DFT results

* Sb2Se2Te (R-3m, no. 166): PBE+D3 cell volume per atom 28.9 Å3/atom; vs lab value: Sb2Se2Te (R3m): volume 28.79 Å³/atom (diffraction)
* SnGe (F-43m, no. 216): PET-MAD-S 1.6 (machine-learned potential) cell volume per atom 29.1 Å3/atom
* HfTe2 (P-3m1): r2SCAN+rVV10 cell volume per atom 30.9 Å3/atom
* In4C2Ge (R3m, no. 160): r2SCAN+rVV10 cell volume per atom 20.5 Å3/atom
* Mg4SnSiO8 (F-43m, no. 216), biaxially strained by -1.6% in the (001) plane: SevenNet-0 (machine-learned potential) cell volume per atom 10.5 Å3/atom
* Ga2AlN3 (I-4m2): DFT-PBEsol cell volume per atom 11.4 Å3/atom
* nickel monosilicide (P6_3/mmc, no. 194), atoms initially in the NiAs-type arrangement: BLYP cell volume per atom 13.5 Å3/atom; vs lab value: NiSi (Pnma): volume 12.15 Å³/atom (diffraction)
* In2AsN (P-4m2, no. 115), biaxially strained by -3% in the (001) plane: DFT-PBEsol cell volume per atom 20.7 Å3/atom
* Ca4Cr3O10 (I4/mmm, no. 139): PBE+U cell volume per atom 11.6 Å3/atom
* layered perovskite Sr2MoO4 (I4/mmm): SevenNet-0 (machine-learned potential) cell volume per atom 15.0 Å3/atom
* In2SeS (P6_3mc, no. 186), under 2 GPa pressure: PBE+D3(BJ) cell volume per atom 26.3 Å3/atom
* KNaI2 (R-3m, no. 166), biaxially strained by -1.5% in the (0001) plane: PET-MAD-S 1.6 (machine-learned potential) cell volume per atom 37.7 Å3/atom